sulvanite-type copper tantalum sulfide [P4̄3m]
functional: HSE
theoretical band gap: 2.93 eV
expt.: band gap = 2.83 eV (powder, optical spectroscopy)

SrCaBiTaO₆ [R3]
functional: HSE
theoretical band gap: 4.17 eV